Computed values

Crystal, Space group, Functional, Modulus of rigidity [GPa], Young's modulus [GPa], Poisson's ratio (μ), Crystallographic density Dx [g/cm³], Bulk modulus (K) [GPa], Universal anisotropy, expt.
C10H10N2NaO4ReS2, P-1, r²SCAN+rVV10, 8.2, 21.2, 0.30, 2.58, 17.1, 1.2, -
SSiZr, P4/nmm, r2SCAN meta-GGA, 94.1, 228, 0.21, 4.90, 132, 0.26, "density 4.96 g/cm³ (tetragonal, calculated from X-ray cell), bulk modulus 141 GPa (tetragonal PbFCl-type, high-pressure synchrotron XRD)"
Fe-Rh compound FeRh3, I4/mmm, r2SCAN meta-GGA, 123, 315, 0.28, 11.2, 244, 0.69, -
Sr-Rh-Ga compound SrRh2Ga2, Fddd, r2SCAN meta-GGA, 33.5, 88.9, 0.33, 7.06, 82.0, 0.45, -
Nb-Ir-Al compound NbIrAl, P-62m, r2SCAN meta-GGA, 96.6, 253, 0.31, 11.1, 220, 0.12, -
ZrCrP (zirconium chromium phosphide), P4/nmm, r2SCAN meta-GGA, 98.5, 239, 0.22, 6.25, 140, 0.33, -
GdRuSi (gadolinium ruthenium silicide), P4/nmm, r2SCAN meta-GGA, 60.0, 150, 0.25, 8.08, 95.0, 0.81, -
Co3Ga4, R-3m, r2SCAN meta-GGA, 76.5, 195, 0.27, 8.41, 142, 0.28, -
Y-Ir-Ag compound Y3IrAg, Fmmm, r2SCAN meta-GGA, 16.0, 44.7, 0.40, 7.69, 71.2, 3.8, -
AsBa6S2Se3, C2/m, r²SCAN+rVV10, 19.7, 51.0, 0.29, 4.71, 40.6, 1.1, -
Ba-Rh-Sn compound Ba3Rh4Sn4, I-43m, r2SCAN meta-GGA, 33.6, 88.0, 0.31, 7.65, 76.3, 0.00, -
Mn2Co3Ge (manganese cobalt germanide), P-3m1, r2SCAN meta-GGA, 115, 292, 0.27, 8.66, 208, 0.65, -
FO3PSn, P21/c, r²SCAN+rVV10, 21.2, 50.0, 0.18, 4.14, 22.9, 0.90, -
Zn2TeO5, C2/c, r2SCAN meta-GGA, 45.9, 125, 0.36, 6.29, 150, 1.5, -
PtSnS3, Pnma, r²SCAN+rVV10, 23.6, 59.3, 0.25, 6.58, 34.7, 3.6, -
CaCoGe3, I4mm, r2SCAN meta-GGA, 40.8, 107, 0.31, 5.91, 91.8, 0.05, -